DFT results

With DFT (PBE), we obtain for HgKRbO$_{2}$ (#107) (uniaxial strain ε = -1.2% along [001]) a V/N of 24.3 Å^3/atom.
Calculations on WTa$_{3}$Hf$_{2}$C$_{6}$ (#5) with DFT (PBEsol) yield a density of states within about 0.4 eV of the Fermi energy of 0.297 states/eV per atom.
Calculations on CoVSi (#216) (biaxially strained by +1% in the (001) plane) with r2SCAN meta-GGA yield a calculated density of 5.808 g/cm³, a nearest-neighbor distance averaged over all atoms of 2.340 angstrom, a shortest Si nearest-neighbour distance of 2.340 angstrom, a longest Si bond length in the first coordination shell of 2.340 angstrom and a relative change in the (001) interplanar spacing of -0.734 %.
With DFT (PBE), we obtain for Ti$_{4}$ZrN$_{5}$ (#71) (biaxially strained by +2% in the (001) plane) a density of states within about 0.2 eV of the Fermi energy of 0.452 states/eV per atom, an E$_{strained}$ − E$_{unstrained}$ of 12.90 meV/atom and an average in-plane stress (σ$_{xx}$ + σ$_{yy}$)/2 (tensile > 0) of 10.07 GPa.
With DFT (PBE), we obtain for Be$_{2}$K$_{2}$AsSb (#187) a formation energy from the elements of -0.28 eV per atom.
With DFT (PBE), we obtain for In$_{2}$LuSi (#123) (remark: doubtful) a density of states within about 0.2 eV of the Fermi energy of 0.402 states/eV per atom.
With r2SCAN meta-GGA, we obtain for Ag3Cr2NiO6 (C2/m) a magnetization M of 0.58 Bohr magnetons per atom.
When HfNiSn (F-43m) is measured, the band gap is 0.49 eV (roughly, above 200 K, from the activation of conduction, on a single crystal). Calculations on half-Heusler hafnium nickel stannide with GW (G0W0@PBE) yield a calculated E$_{g}$ of 0.96 eV.
With DFT (PBE), we obtain for Al$_{2}$NiNb (#119) ((001) plane strained biaxially by +3%, remaining dimensions unchanged) a density of states within about 0.2 eV of the Fermi energy of 0.874 states/eV per atom, an E$_{strained}$ − E$_{unstrained}$ of 25.32 meV/atom and an average in-plane stress (σ$_{xx}$ + σ$_{yy}$)/2 (tensile > 0) of 8.457 GPa.
Calculations on Ga$_{3}$ScO$_{6}$ (#8) with HSE06 hybrid DFT yield a calculated E$_{g}$ of 4.60 eV.
With PET-OMat-S (machine-learned potential), we obtain for As$_{2}$Te$_{2}$S (#160) (remark: doubtful: it includes the strain energy of another functional's geometry) a formation energy from the elements of 0.04 eV per atom.
In the lab, unstrained Ni (Fm-3m) shows an ordered moment of 0.6 μB (for Ni, reduced to saturation at 0 K). Calculations on fcc nickel (biaxially strained by +2.4% in the (111) plane) with DFT (PBEsol) yield a density of states within about 0.2 eV of the Fermi energy of 1.796 states/eV per atom, a ⟨v$_{F}$⟩ of 2.694 10⁵ m/s, a spin polarisation in the vicinity of the Fermi level of -79.72 % and a maximum site-projected spin moment of 0.640 Bohr magnetons.
With DFT (PBE), we obtain for SrLi$_{4}$Te$_{2}$Br$_{2}$ (#123) a calculated density of 3.252 g/cm³, a nearest-neighbor distance averaged over all atoms of 2.804 angstrom, a unit cell dimension a of 4.695 angstrom, a length of lattice vector c of 12.29 angstrom and a mean distance between the tellurium site and the 4 closest atoms of 2.628 angstrom.
With optB88-vdW, we obtain for AlInPSb (#25) (uniaxial strain ε = +2.25% along [100]) a V/N of 28.7 Å^3/atom.
Calculations on CuGeO$_{2}$ (#36) (biaxially strained by -1% in the (001) plane) with DFT (PBE) yield a V/N of 12.1 Å^3/atom.
With DFT (PBEsol), we obtain for Ga$_{2}$HgPb$_{2}$O$_{6}$ (#166) a CBM effective mass of 0.34 m_0.
Calculations on WMoSSe$_{3}$ (#156) (uniaxial strain ε = -3% along [0001]) with rev-vdW-DF2 yield an orientationally averaged effective hole mass (harmonic average) of 0.775 m_0, an E$_{strained}$ − E$_{unstrained}$ of 3.653 meV/atom and a uniaxial stress σ (positive in tension) of -1.968 GPa.
With PET-MAD-S 1.6 (machine-learned potential), we obtain for Sn$_{4}$GeS$_{3}$Te$_{2}$ (#8) (remark: doubtful: it relaxed to a cell whose proportions differ from the given one's by over 8%) a bulk modulus B of 29 GPa.
With HSE06@PBE, we obtain for MgZnSe2 (P-4m2) (+1% biaxial strain in the (100) plane) a calculated E$_{g}$ (direct) of 2.536 eV.
With DFT (PBEsol), we obtain for AlTi$_{3}$Si (#221) a V/N of 18.8 Å^3/atom.
Experimentally, SiO2 (amorphous) has an electron mass of 0.5 m_e (film, tunnelling effective mass, thermally grown thin oxide, Fowler-Nordheim tunnelling). With DFT (PBE), we obtain for SiO2 (Pna21) (+2.25% shear strain between [100] and [010]) a CBM effective mass of 0.55 m_0.
As measured, unstrained GaP (F-43m) has a smallest direct gap of 2.78 eV (E0 end point of the alloy series). Calculations on zinc blende gallium monophosphide (biaxially strained by +2% in the (110) plane) with PBEsol0 yield a calculated E$_{g}$ (direct) of 2.895 eV.
With DFT (PBEsol), we obtain for Al$_{4}$GaP$_{2}$Sb$_{3}$ (#160) (biaxially strained by -2.25% in the (10$\bar{1}$0) plane) a length of lattice vector c of 49.87 angstrom, a calculated density of 4.070 g/cm³, a nearest-neighbor distance averaged over all atoms of 2.470 angstrom, a shortest P nearest-neighbour distance of 2.344 angstrom, a longest P bond length in the first coordination shell of 2.492 angstrom and a relative change in the (10$\bar{1}$0) interplanar spacing of 1.639 %.
With DFT (PBEsol), we obtain for Ga$_{2}$NP (#31) a V/N of 15.3 Å^3/atom.